{"formula": "Cr₅Si₃", "sg": "I4/mcm", "xc": "vdW-DF-cx", "E_f [eV/atom]": -0.3, "measured": "formation enthalpy -64 kcal/mol (298 K)"}
{"formula": "manganese phosphorus trisulfide (MnPS₃)", "sg": "C2/m", "xc": "AM05", "remark": "it relaxed far from the starting structure", "spin moment per Mn atom [μB]": 4.08, "measured": "ordered moment 4.43 μB (monoclinic layered, antiferromagnetic, for Mn, neutron powder diffraction)"}
{"formula": "rutile-type manganese(II) fluoride", "xc": "r2SCAN+U, harmonic", "remark": "without LO-TO splitting", "highest phonon wavenumber at q = 0 (without LO–TO splitting) [cm-1]": 475, "measured": "highest zone-centre phonon 476 cm⁻¹ (rutile, single crystal, 298 K, B2g, highest Raman-active mode; infrared modes not listed, Raman scattering)"}
{"formula": "ilmenite cobalt titanate", "xc": "DFT-r2SCAN", "a [Å]": 5.052, "cell parameter along the c axis [Å]": 13.833, "measured": "a = 5.044, c = 13.961 Å (ilmenite)"}
{"formula": "gamma-cesium lead iodide", "xc": "r2SCAN+D4", "E_f [eV/atom]": -1.2, "measured": "formation enthalpy -538.9 kJ/mol (solution calorimetry in DMSO)"}
{"formula": "rock-salt europium sulfide", "xc": "vdW-DF3-opt2", "incompressibility [GPa]": 59, "measured": "bulk modulus 60 GPa"}
{"formula": "bismoclite (bismuth oxychloride)", "case": "on the r2SCAN+rVV10 structure", "xc": "G₀W₀@r2SCAN", "calculated direct gap Eg^dir [eV]": 4.36, "measured": "smallest direct gap 3.5 eV (298 K, optical absorption)"}
{"formula": "tetragonal gadolinium dicarbide", "xc": "DFT-PBE", "V/N [Å³/atom]": 15}
{"formula": "RbSn2Br5", "sg": "I4/mcm", "case": "on the r2SCAN+rVV10 structure", "xc": "QSGW", "calculated VBM–CBM gap [eV]": 4.6, "measured": "optical gap 3.2 eV (powder, optical spectroscopy)"}
{"formula": "K₃SmGa₃B₁₂S₁₂I", "sg": "P6₃22", "xc": "DFT-PBE", "E_f [eV/atom]": -0.8}
{"formula": "B1 praseodymium arsenide", "xc": "rVV10", "E_f [eV/atom]": -1.5, "measured": "formation enthalpy -73.4 kcal/mol (NaCl structure)"}
{"formula": "B1 magnesium oxide", "xc": "DFT (LDA)", "static dielectric constant": 10, "measured": "static permittivity 9.65 (298 K, dielectric measurement)"}